According to PBEsol, α-disodium disulfide has an average volume per atom of 21.9 Å^3/atom. Experiment gives NaS (R-3m) a volume of 26.23 Å³/atom (diffraction).